DFT results

As measured, Zn0.75Mg0.25S (alloy, P63mc) has a band gap of 3.95 eV (film, 300 K, optical transmission). Calculations on MgZn3S4 [P3m1] (+1.5% biaxial strain in the (0001) plane, other dimensions held) with HSE06 hybrid DFT yield a calculated VBM–CBM gap of 3.47 eV.
Calculations on TaNbCr4 [F-43m, #216] with DFT (PBEsol) yield a calculated VBM–CBM gap of 0.00 eV.
Calculations on ScAgHf2O6 [I-42m, #121] with DFT (PBE) yield a calculated VBM–CBM gap of 2.01 eV.
Calculations on Ti3Al4 [C2/m, #12] with r2SCAN meta-GGA yield a calculated VBM–CBM gap of 0.00 eV.